Calculations on Al4 Bi2 O9 [Pbam] with HSE06 yield a calculated band gap of 4.07 eV.
With r2SCAN, we obtain for Bi1 La1 O3 [R3c] a bulk modulus of 45 GPa.
With r2SCAN, we obtain for the (331) surface plane of Ac1 Ca1 Zn2 [Fm-3m] a work function of 2.97 eV.
With r2SCAN, we obtain for a neutral Mg vacancy defect in Ag5 Mg2 Sn1 [P4/mmm] a change of the net moment by a vacancy of 0.00 μB.
Experimentally, Na4SiSe4 (Pnma) has a volume of 25.83 Å³/atom (294 K, diffraction). With r2SCAN, we obtain for Na4SiSe4 [Pnma] a volume of 26.0 Å³/atom.
When La2NiMnO6 (cation-ordered double perovskite, P21/c) is measured, the saturation moment per atom is 0.45 μB (powder, 5 K, magnetometry). With HSE06, we obtain for rhombohedral lanthanum nickel manganese oxide a net magnetic moment of 0.50 μB/atom.
With r2SCAN+D4, we obtain for I4 O3 W2 [C2/m] a density of 6.55 g/cm³, an energy above competing phases of 11 meV/atom and a states at Fermi level of 0.29 per eV per atom.
With r2SCAN, we obtain for NbNiB3 [Cmcm] a density of 6.93 g/cm³, an energy above competing phases of 41 meV/atom, a cohesive energy of 6.47 eV/atom and a states at Fermi level of 0.45 per eV per atom.
Calculations on alpha-BaZn2As2 [Pnma] (face: (1 0 0)) with a learned potential, on slabs that it relaxed and DFT didn't yield a mean surface energy of the equilibrium shape, from slabs that a learned potential relaxed and DFT didn't of 0.81 J/m², a share of the equilibrium shape on its main form of face, from slabs that a learned potential relaxed and DFT didn't of 24 %, a flatness of the equilibrium shape, from slabs that a learned potential relaxed and DFT didn't of 1.01, an elongation of the equilibrium shape, from slabs that a learned potential relaxed and DFT didn't of 1.018, a sphericity of the equilibrium shape, from slabs that a learned potential relaxed and DFT didn't of 0.96 and a share of the equilibrium shape on {100}, from slabs that a learned potential relaxed and DFT didn't of 0.00 %.
Calculations on the (112) surface of DyPdIn5 [P4/mmm] with r2SCAN (remark: on (112), nearest to In) yield an energy of H2S's fragments side by side in r2SCAN of -1.05 eV.
With r2SCAN, we obtain for the (321) surface of BaHg [Pm-3m] a surface energy of 0.49 J/m2.
Calculations on Hf7TiO16 [P2] with r2SCAN yield a formation energy of -3.71 eV/atom.